Simulation summary

DD-r²SCANH predicts that vacancy-ordered double perovskite Cs2ZrBr6 (Fm-3m, cubic) has a theoretical band gap of 5.40 eV. Experiment gives Cs2ZrBr6 (Fm-3m) an optical gap of 3.76 eV (nanostructure, UV-visible absorption onset).
WC gives AlBN2 (P3m1) (+6.75% shear strain between [11-20] and [1-100]) a theoretical band gap of 3.77 eV.
HSE06 predicts that Cr4N (Cmmm, orthorhombic) (external pressure of 5 GPa) has a theoretical band gap of 0.00 eV.
HSE06 predicts that NaBiHf2O6 (Imm2, orthorhombic) (uniaxially strained by +2% along [001]) has a theoretical band gap of 4.38 eV.
vdW-DF2 predicts that Hf3TiRh2 (P4/mmm) has a theoretical band gap of 0.00 eV.
HSE06 predicts that Ba2CaMgZn2Se6 (C2/m, monoclinic) has a theoretical band gap of 2.81 eV.
HSE06 predicts that Ba2Er2O5 (C2/m, monoclinic) has a theoretical band gap of 4.46 eV.
HISS+SOC gives BeCd3Se4 (I-42m, tetragonal) a theoretical band gap of 2.27 eV.
HISS predicts that CaCuAl (P-62m, hexagonal) has a theoretical band gap of 0.00 eV.
TASK predicts that AlSeCl7 (P1, triclinic) (external pressure of 6 GPa) has a theoretical band gap of 3.57 eV.
HSE06 gives Ti2MoAl (P4/mmm, tetragonal) a theoretical band gap of 0.00 eV.
LDA gives Ba2Nb2O7 (C2/m) (at 16 GPa) a theoretical band gap of 2.00 eV.
BEEF-vdW gives D022 TaNi3 (I4/mmm, tetragonal) a theoretical band gap of 0.00 eV.
mBJ predicts that AgSnP (R3m, rhombohedral) has a theoretical band gap of 1.40 eV.
MS-PBEl predicts that CrIrTe (Cmcm, orthorhombic) ([010]–[001] shear strain: +3.6%) has a theoretical band gap of 0.00 eV.
HSE06 predicts that HfW3C2As2 (P3m1, trigonal) (using the HfTa3C2As2 cell parameters) has a theoretical band gap of 0.00 eV.
HSE06 predicts that WOBr2I2 (C2/m) (remark: doubtful) has a theoretical band gap of 0.32 eV.
HSE06 gives ordered Ga0.5Al0.5N (R3m, rhombohedral) ((0001) biaxial strain, ε = +1.2%) a theoretical band gap of 3.78 eV.
rSCAN gives KAlS2 (Ama2, orthorhombic) a theoretical band gap of 3.60 eV.
HSEsol gives Hf3Au6Zn2Ga (Immm) a theoretical band gap of 0.00 eV.
HSE06 predicts that BaO (P63/mmc) (started as wurtzite) has a theoretical band gap of 3.47 eV. In experiments on BaO (phase not stated), the band gap is 3.98 eV (2 K, direct, at X).
RS-DDH gives HgCd3Se2Te2 (Amm2) (on the lattice of PbCd3Se2Te2) a theoretical band gap of 0.73 eV.
PBEsol+D3(BJ) gives AlAsGeSe (P3m1, trigonal) (remark: doubtful: the gap is so narrow that the bands may be crossed or inverted) a theoretical band gap of 0.06 eV.
LDA predicts that MgZrF6 (Fm-3m) has a theoretical band gap of 7.17 eV.